CdAsP (I212121)
functional: r²SCAN+rVV10
net spin moment: 0.00 Bohr magnetons per atom

orthorhombic TaBiO4
functional: HSE
net spin moment: 0.00 Bohr magnetons per atom

Al2Ti4CO (Pmma)
functional: r²SCAN
net spin moment: 0.00 Bohr magnetons per atom

TaHfN (P3m1)
functional: GGA-PBEsol
net spin moment: 0.00 Bohr magnetons per atom

Zn7Ta6 (R-3m)
functional: r²SCAN
net spin moment: 0.00 Bohr magnetons per atom

Bi3AsTe3S3 (Cm)
functional: rev-vdW-DF2
net spin moment: 0.00 Bohr magnetons per atom

Au4HgIn3 (Pmm2)
functional: r²SCAN+rVV10
net spin moment: 0.00 Bohr magnetons per atom

Sc2BiSb (R-3m)
functional: r²SCAN
net spin moment: 0.00 Bohr magnetons per atom

InCd2NaTe4 (I-42m)
functional: HSE
net spin moment: 0.00 Bohr magnetons per atom

Ge2Te3 (R-3)
functional: HSE06+D3
net spin moment: 0.00 Bohr magnetons per atom

Cu2Ni3Ca (P6/mmm)
functional: revTPSS
net spin moment: 0.00 Bohr magnetons per atom

HgCd2O3 (C2/m)
functional: r²SCAN
net spin moment: 0.00 Bohr magnetons per atom

MgZn2 (I41/amd)
functional: r²SCAN
net spin moment: 0.00 Bohr magnetons per atom

IrMn3Hf2 (P63/mmc)
functional: r²SCAN
remark: the magnetic order is undecided
net spin moment: 0.00 Bohr magnetons per atom

GaMn2Ge (P21)
functional: r²SCAN
net spin moment: 0.00 Bohr magnetons per atom

Rh3Mg2Sc (P4/mmm)
functional: r²SCAN
net spin moment: 0.00 Bohr magnetons per atom

CdGeO3 (C2/c)
functional: r²SCAN+rVV10
net spin moment: 0.00 Bohr magnetons per atom

AlCd2AgSe4 (I-42m)
functional: HSE
net spin moment: 0.00 Bohr magnetons per atom

GaZnAsS (R3m)
functional: HSE
net spin moment: 0.00 Bohr magnetons per atom

Ho4Sb3Te (Pmmm)
functional: r²SCAN+rVV10
remark: 4f moments left out
net spin moment: 0.00 Bohr magnetons per atom

SnZrSe4 (P-3m1)
functional: r²SCAN
net spin moment: 0.00 Bohr magnetons per atom

Sr3As4O12 (Im-3m)
functional: r²SCAN
net spin moment: 0.00 Bohr magnetons per atom

ZnCoFe4O8 (R3m)
functional: r²SCAN+U
net spin moment: 0.93 Bohr magnetons per atom
experiment: Co0.5Zn0.5Fe2O4 (alloy, Fd-3m): saturation moment per atom = 0.8286 μB (nanostructure, 4 K, VSM to 10 T)

Rh4SrSb2 (I4/mcm)
functional: r²SCAN+rVV10
net spin moment: 0.18 Bohr magnetons per atom